DFT results

When a sheet of BN (P-6m2) (2 layers) is calculated with rev-vdW-DF2, the calculated Eg is 4.4 eV. When BN (P-6m2) is measured, the optical gap is 5.83 eV (film, 1 layer, UV-vis absorption).
When Au (I4/mmm) is calculated with RPBE, the calculated Eg is 0.0 eV. As measured, Au (phase not stated) has a band gap of 0 eV (a metal, no gap).
When the niobium boride Nb3B2 (P4/mbm) is calculated with SCAN, the calculated Eg is 0.0 eV. Measurements on Nb3B2 (P4/mbm) find a band gap of 0 eV (metallic, no gap).
We ran LDA on a (010)-oriented surface of hafnium zirconium oxide HfZrO4 (P21/m) (thickness t = 5.4 Å) and found that its calculated Eg is 2.9 eV.
We ran rev-vdW-DF2 on Ti4C2TeSe3 (Amm2) and found that its calculated Eg is 0.0 eV.
We ran HSE06@PBE on a (010)-oriented surface of gallium aluminum sulfide GaAlS3 (C2/m) (thickness t = 7.2 Å) and found that its calculated Eg is 2.1 eV.
When beta-Si3N4 is calculated with r²SCAN, the calculated Eg is 4.9 eV. In experiments on Si3N4 (amorphous), the band gap is 5.0 eV (approximate value).
We ran PBEsol on the indium aluminum oxide InAlO3 (R3c) and found that its calculated Eg is 2.4 eV.
We ran PBE on cristobalite-type GeO2 (P41212) and found that its calculated Eg is 3.5 eV. Measurements on GeO2 (rutile, P42/mnm) find a band gap of 4.68 eV (10 K, optical absorption).
We ran LAK on MoRuSi2 (Pmm2) and found that its calculated Eg is 0.0 eV.
We ran PBE on a (001)-oriented surface of Ge4Si (C2/m) (slab thickness 5.5 Å, H-passivated) and found that its calculated Eg is 2.0 eV. In experiments on bulk Ge0.8Si0.2 (alloy, Fd-3m), the band gap is 0.86 eV (single crystal).
We ran PBEsol on BaCuTeF (P4/nmm) and found that its calculated Eg is 0.6 eV. Experiment gives it a band gap of 2.3 eV.
We ran HSE06 on a (100) film of NaZnSb (about 11 Å thick, with In for the outermost Na) and found that its calculated Eg is 0.0 eV.
We ran HSE06@PBE on a (11-20)-oriented surface of α-LiGaO2 (thickness t = 4.4 Å) and found that its calculated Eg is 3.6 eV. Experiment gives bulk LiGaO2 (orthorhombic, Pna21) a band gap of 5.6 eV.
We ran PBE+D2 on GeC2Si3N8 (Pm) and found that its calculated Eg is 1.8 eV.
When InAl3PAs3 (Pm) is calculated with HSE06@PBE, the calculated Eg is 1.8 eV.
We ran HSE06@PBE on a free-standing 2D crystal of SrBiS2F (P4/nmm) (2-layer slab) and found that its calculated Eg is 1.0 eV. In the lab, bulk SrBiS2F (tetragonal layered, P4/nmm) shows a band gap of 1.07 eV (powder, optical absorption).
We ran HSE06@PBE on MoSSe (Pnma) and found that its calculated Eg is 1.4 eV. Experiment gives MoSSe (P3m1) an optical gap of 1.68 eV (film, 1 layer, photoluminescence).
We ran HSE06 on Sb4STe5 (P-1) (remark: doubtful: the step to a band edge, which was taken from another method's bands, may not hold here) and found that its calculated Eg is 0.0 eV.
We ran HSE06+D3(BJ) on a free-standing 2D crystal of BiSbOS2 and found that its calculated Eg is 2.5 eV.
We ran LDA on Cu2Al3 intermetallic (Immm) and found that its calculated Eg is 0.0 eV.
We ran BLYP on a (001)-oriented surface of rocksalt TiC (Fm-3m) (thickness t = 17.2 Å) and found that its calculated Eg is 0.0 eV.
When a (110)-oriented surface of rocksalt BaSe (thickness t = 6.9 Å) is calculated with HSE06@PBE, the calculated Eg is 1.9 eV. When bulk BaSe (Fm-3m) is measured, the band gap is 3.7 eV.
We ran PBEsol on the scandium aluminum nitride ScAlN2 (P4/mmm) and found that its calculated Eg is 0.6 eV.